At the PBEsol+D3(BJ) level, BaSrO2 (R-3m) shows a static dielectric constant ε0 of 32.

At the WC level, LaYTi2O6 (Pm) shows a calculated band gap of 0.0 eV.

According to AM05, KBaI2Br (P4/mmm) (remark: without LO-TO splitting) has a highest-frequency Γ mode without LO–TO splitting of 154 cm-1.

According to DFT (PBEsol), Nb5Si3 (P63/mcm) has a cell volume per atom of 16 Å3/atom. Experiment gives Nb5Si3 (I4/mcm) a volume of 16.03 Å³/atom (diffraction).

At the r2SCAN+D3(BJ) level, InGa7Se8 (P3m1) shows a hole effective mass (harmonic mean over directions) of 0.259 m0.

According to PBE+U, AgCuCrO3 (Pnna) has a net magnetic moment μ of 0.3 μB per atom.

According to DFT (PBE), YInO3 (R32) (remark: doubtful) has a hole effective mass (harmonic mean over directions) of 1.903 m0.

According to DFT (PBE), a 2D sheet of MoReS4 (+0.5% uniaxial strain in its plane, at right angles to a shortest lattice vector) has an in-plane transverse strain of -0.101 %.